trigonal AsSe2 (P-3m1) by rev-vdW-DF2 -> volume 22.8 Å³ per atom
maricite-type sodium iron phosphate by r2SCAN+U -> volume 11.1 Å³ per atom [measured: volume 11.43 Å³/atom (296 K, diffraction)]
tetragonal Mg2SiSe4 (I-4) by r2SCAN+rVV10 -> volume 25.2 Å³ per atom
orthorhombic MgKBr3 (Cmcm) by r2SCAN+rVV10 -> volume 27.5 Å³ per atom
monoclinic CdLuF5 (C2/c) by PBE0 -> volume 16.4 Å³ per atom
triclinic Cu8Pb3SrO8 (P-1) by r2SCAN+U -> volume 15.2 Å³ per atom
hexagonal scandium aluminate (P63mc) by r²SCAN -> volume 10.4 Å³ per atom [measured: ScAlO3 (Pnma): volume 9.30 Å³/atom (293 K, diffraction)]
rhombohedral InNi2O4 (R-3m) by HSE -> volume 10.9 Å³ per atom